Computed values

Task: estimate the DFT-HSE06 result for Hf<sub>3</sub>CdC (Cmcm).
Answer: density of states within about 0.2 eV of the Fermi level 0.379 states/eV per atom

Q: What does DFT-PBEsol give for Pb2MnWO6 (Fm-3m, #225)?
A: The magnetic moment is 0.43 μB/atom.

Task: estimate the PET-OMat-S (machine-learned potential) result for Fe2Pd8Ga (C2/m).
Answer: volume 14.3 Å³/atom

Task: estimate the GW (G0W0@r2SCAN) result for CuAgAsO3 (Pc).
Answer: calculated smallest direct gap 1.793 eV

Q: What does DFT-r2SCAN give for rorisite (CaFCl) (P4/nmm)?
A: The lowest optical phonon at the zone centre (negative if imaginary) is 145.0 cm⁻¹.

Q: What does DFT-r2SCAN give for In<sub>4</sub>Al<sub>3</sub>P<sub>5</sub>As<sub>2</sub> (R3m) (at 4 GPa)?
A: The volume is 22.9 Å³/atom.

Q: What does DFT-r2SCAN give for B19 VPt (uniaxially strained by +3.6% along [100])?
A: The lattice constant a is 4.540 Å, the lattice constant b is 2.670 Å, the lattice constant c is 4.721 Å, the density is 14.28 g/cm³, the mean distance to the nearest neighbour is 2.670 Å and the shortest distance from Pt to its first shell of neighbours is 2.670 Å.
Experiment gives VPt (Pmma) a = 4.42 Å (on the paper's own axes).

Task: estimate the DFT (LDA) result for In<sub>5</sub>Ga<sub>3</sub>Te<sub>4</sub>Se<sub>4</sub> (P3m1) (biaxially strained by -1% in the (0001) plane).
Answer: calculated smallest direct gap 0.147 eV

Q: What does DFT (LDA) give for CaCrIrGe<sub>2</sub> (I-4m2)?
A: The magnetic moment is 0.43 μB/atom.

Task: estimate the DFT-HSE06 result for α-quartz silica (P3<sub>2</sub>21) (strained +1.5% in shear between [0001] and [11-20]).
Answer: calculated band gap 7.67 eV
Measurements on unstrained SiO2 (quartz, P3121) find a band gap of 9.0 eV (approximate).

Task: estimate the MS2 result for Sb<sub>3</sub>Te<sub>3</sub>O (P6<sub>3</sub>/m) (using the Sb<sub>3</sub>Se<sub>3</sub>O cell parameters) (remark: doubtful).
Answer: density of states within about 0.4 eV of the Fermi level 0.366 states/eV per atom

Q: What does DFT-r2SCAN give for Cd<sub>2</sub>Hg<sub>3</sub>S<sub>2</sub>Te<sub>3</sub> (Imm2) (at 3 GPa)?
A: The volume is 24.3 Å³/atom.

Task: estimate the DFT-r2SCAN result for NiZn<sub>2</sub>Cu<sub>5</sub> (Pmmm).
Answer: formation energy -0.05 eV/atom

Task: estimate the HISS result for PdCo<sub>2</sub>Sn<sub>4</sub> (C2/m) (biaxially strained by -0.8% in the (100) plane).
Answer: calculated band gap 0.00 eV

Q: What does DFT-HSE06 give for BeZnSe<sub>2</sub> (Cm)?
A: The calculated smallest direct gap is 3.465 eV.

Task: estimate the PET-OMat-S (machine-learned potential) result for CaNiSi<sub>2</sub> (Cmcm).
Answer: shear modulus (Hill average) 48.66 GPa, Young's modulus (Hill average) 123.8 GPa, Poisson's ratio (Hill average) 0.273, longitudinal speed of sound in a polycrystal 6.399 km/s, transverse speed of sound in a polycrystal 3.578 km/s and elastic Debye temperature 461.9 K